First-principles data

crystal	space group	case	functional	remark	result	experimental value
LiSe	Immm	-	r²SCAN	-	formation energy from the elements -0.99 eV per atom	-
InKO2	P6_3/mmc	under biaxial strain of +2% in the (11-20) plane	N12	-	calculated minimum direct band gap 2.346 eV	-
La2Si2O7	C2/m	-	vdW-DF3-opt2	doubtful	hole effective mass (harmonic mean over directions) 2.332 m_0	-
Cu2LaMgGe2	P-3m1	in the unit cell of MgLaPd2Ge2	r²SCAN	-	DOS near E_F (about ±0.2 eV) 0.377 states/eV per atom; orientationally averaged unscreened plasma frequency 4.324 eV; Drude ħω_p (ab-plane component) 4.186 eV; c-axis unscreened plasma energy 4.588 eV; directionally averaged resistivity–mean free path product 16.63 10⁻¹⁶ Ω m²; basal-plane resistivity scaling figure of merit (ρ_0λ) 17.70 10⁻¹⁶ Ω m²	-
Al3P2As	I-4m2	1 GPa	r²SCAN	-	relative volume variation -1.129 %	-
VMg2N3	C2/c	-	HISS+SOC	-	calculated band gap 1.84 eV	-
AuAgTa10	C2/m	-	r²SCAN	-	mass per unit volume 16.44 g cm⁻³; mean nearest-neighbour (NN) spacing 2.818 angstrom; lattice constant a 6.807 angstrom; b lattice parameter 9.278 angstrom; c-axis lattice parameter 6.973 angstrom; conventional unit cell angle β 104.1 °	-
ZnPd3O6	Cmmm	-	PET-OMat-S (machine-learned potential)	-	compression modulus 172 GPa	-
Y2SrTe4	P2/m	-	HSE	-	formation energy from the elements -1.77 eV per atom	-
ZnCu2Hf3	P4/mmm	-	r²SCAN	-	mass per unit volume 11.80 g cm⁻³; mean nearest-neighbour (NN) spacing 2.789 angstrom; lattice constant a 3.229 angstrom; c-axis lattice parameter 9.821 angstrom; mean first-shell distance ⟨R⟩ for the Hf site 2.958 angstrom	-
AlFeGe	P4/nmm	strained +6.75% in shear between [110] and [001]	r²SCAN	-	calculated band gap 0.00 eV	-
WTa4	R-3m	in the unit cell of V4W	HSE	-	DOS near E_F (about ±0.2 eV) 0.634 states/eV per atom	-
MgTlSbCl6	P312	-	HSE	-	lattice constant a 6.760 angstrom; c-axis lattice parameter 7.155 angstrom; mass per unit volume 3.302 g cm⁻³; mean nearest-neighbour (NN) spacing 2.622 angstrom	-
In5P4As	Imm2	-	GGA-PBEsol	-	formation energy from the elements -0.20 eV per atom	-
YScIn2N4	P-42m	-	r²SCAN	-	mean high-frequency relative permittivity 6.404; mean long-wavelength refractive index 2.531	-
B2 CuPd	-	16 GPa	GGA-PBEsol	-	volume per atom 12.1 A^3/atom	CuPd (Pm-3m) at ambient pressure: volume = 13.34 Å³/atom (diffraction)
scheelite-type WBaO4	-	3 GPa	GGA-PBEsol	-	lowest q = 0 optical phonon frequency ν_opt (minus sign if imaginary) 56.00 1/cm; mean high-frequency relative permittivity 3.675; mean long-wavelength refractive index 1.917; birefringence Δn (n_e − n_o) 0.006	WBaO4 (tetragonal, I41/a) at ambient pressure: refractive index = 1.84 (at 1064 nm)
NbTaHfC3	I4mm	-	SevenNet-l3i5 (machine-learned potential)	-	compression modulus 279 GPa	-
InAlMn2	P4/mmm	-	MACE-MPA-0 (machine-learned potential)	doubtful: it relaxed to a cell whose proportions differ from the given one's by over 8%	volume per atom 15.4 A^3/atom	-
scheelite-type MoCaO4	-	under biaxial strain of -1% in the (001) plane	r²SCAN	-	(001) out-of-plane strain 0.781 %	-
Al2AsSb	P-4m2	-1.2% biaxial strain in the (001) plane	SCAN+rVV10	-	energy relative to the unstrained structure 2.440 meV per atom; mean in-plane normal stress in the tension-positive convention -1.263 GPa	-
Al2Cu3La	P6/mmm	-	HSE	-	formation energy from the elements -0.32 eV per atom	-
ZnCu3	Pmm2	-	MS-PBEl	-	calculated band gap 0.00 eV	-
CaO2	Cmcm	under biaxial strain of +1.5% in the (001) plane	HSE	-	calculated band gap 4.41 eV	-
InCuSc	F-43m	-	WC	-	volume per atom 19.7 A^3/atom	-
AgAlS2	P42/m	-	r²SCAN	-	volume per atom 27.7 A^3/atom	AgAlS2 (P3m1): volume = 18.14 Å³/atom (diffraction)
GaSr2Si	C2	-	HSE	-	volume per atom 29.6 A^3/atom	-
antiperovskite Mg3NBi	-	-	GGA-PBEsol	-	electron effective mass m* 0.20 m_0	-
Zn2BeSTe2	P6_3mc	under biaxial strain of +1.5% in the (11-20) plane	r²SCAN	without LO-TO splitting	highest Γ-point phonon frequency 563 1/cm	-
Al3Ru2Rh	P4/mmm	-	rSCAN	-	DOS near E_F (about ±0.2 eV) 0.569 states/eV per atom	-
Ga3AlSb3N	Pmm2	-	BLYP	-	DOS near E_F (about ±0.4 eV) 0.140 states/eV per atom	-
BeRbSb	P-6m2	-	PET-OMAD-S (machine-learned potential)	-	G_VRH 24.16 GPa; polycrystalline Young's modulus (Hill) 57.84 GPa; second-order elastic constant C11 91.10 GPa; second-order elastic constant C12 19.40 GPa; second-order elastic constant C13 7.58 GPa; second-order elastic constant C33 50.49 GPa	-